Task: estimate the r²SCAN+U result for AgCoF3 in P2_1/m.
Answer: computed smallest direct gap 2.05 eV

Q: What does DFT (r2SCAN) give for Re4Cu3C in P-6m2?
A: The volume per atom is 12.7 Å³/atom.

Q: What does r²SCAN+rVV10 give for PbZrF6 (lead hexafluorozirconate) in Cmme?
A: The average potential for lithium uptake down to 1.5 V is 2.53 V, the specific capacity for lithium down to 1.5 V is 130 mAh/g and the ΔV/V (Li half-cell, discharged to 1.5 V) is 12 %.

Task: estimate the DFT (r2SCAN) result for Ti8MoIr in P4/m.
Answer: volume per atom 16.4 Å³/atom

Q: What does hybrid DFT (HSE06) give for Bi2Se2S in Pnma?
A: The computed smallest direct gap is 1.68 eV.

Q: What does DFT (PBE) give for HgS in P63/mmc?
A: The formation energy from the elements is 0.14 eV atom⁻¹.
Measurements on HgS (red, P3121) find a formation enthalpy of -58.6 kJ/mol (298 K).

Task: estimate the DFT (r2SCAN) result for Cr5BeB4 in P4/m.
Answer: net spin moment 0.00 Bohr magnetons per atom

Task: estimate the a study of an altermagnet's splitting in HSE06 (with r²SCAN+U's k-mesh correction) result for AgMoF4 in I4_1md.
Answer: mean AM spin splitting at the HSE06 level 0.019 eV

Q: What does DD-r²SCANH with spin-orbit coupling give for Pb3S2I2 in R-3m?
A: The DD-r²SCANH direct–fundamental gap difference Eg,dir − Eg is 0.00 eV.

Task: estimate the r²SCAN+rVV10 result for KPdGe2 in R-3m.
Answer: ρ_calc 5.10 g/cm3, ΔE vs. competing phases 98 meV per atom, E_coh 3.64 eV atom⁻¹ and Fermi-level density of states 0.53 per eV per atom

Q: What does r²SCAN+rVV10 give for CsLiV2Cl6 in P-6m2?
A: The net spin moment is 0.00 Bohr magnetons per atom.

Task: estimate the DFT (r2SCAN) result for In6ReO12 in R-3.
Answer: maximum local moment m_max 0.43 μB, saturation magnetization 0.00 T and E(lowest non-FM order) − E(FM) -1 meV per magnetic atom

Task: estimate the hybrid DFT (HSE06) result for TmO(OH) in Pmn2_1 (remark: 4f levels left out).
Answer: computed smallest direct gap 6.57 eV

Task: estimate the r²SCAN+U result for Ba2TiVO6 in I4mm.
Answer: ρ_calc 6.09 g/cm3 and ΔE vs. competing phases 39 meV per atom

Task: estimate the hybrid DFT (HSE06) result for NaZnAs in P4/nmm.
Answer: computed energy band gap 1.22 eV

Task: estimate the DFT (r2SCAN) result for Zn2AlSn7 in P-1.
Answer: formation energy from the elements 0.04 eV atom⁻¹

Q: What does DFT (PBE) give for NaGdF4 (sodium gadolinium fluoride) in I4_1/amd?
A: The volume per atom is 14.2 Å³/atom.

Q: What does r²SCAN+U give for TiOCl (titanium(III) oxychloride) in Pmmn?
A: The net spin moment is 0.00 Bohr magnetons per atom.

Q: What does r²SCAN+rVV10 give for KAuSe in P-6m2?
A: The volume per atom is 26.6 Å³/atom.
As measured, KAuSe (Cmcm) has a volume of 29.27 Å³/atom (diffraction).

Q: What does DFT (r2SCAN) give for Eu4N3Cl in R-3m (remark: the magnetic order is undecided)?
A: The net spin moment is 3.25 Bohr magnetons per atom.

Task: estimate the DFT (PBEsol) result for LiCu5Si2 in P4/mmm.
Answer: volume per atom 11.5 Å³/atom

Task: estimate the r²SCAN+rVV10 result for Tl3AuTeO5 in P-1.
Answer: ΔE vs. competing phases 48 meV per atom

Q: What does r²SCAN+U give for tetragonal LiYO2?
A: The ρ_calc is 4.16 g/cm3 and the ΔE vs. competing phases is 32 meV per atom.
Measurements on LiYO2 (phase not stated) find a density of 4.12 g/cm³.

Task: estimate the DFT (r2SCAN) result for MgZn2-type ScRu2.
Answer: ρ_calc 8.48 g/cm3, ΔE vs. competing phases -32 meV per atom, E_coh 5.94 eV atom⁻¹ and Fermi-level density of states 1.01 per eV per atom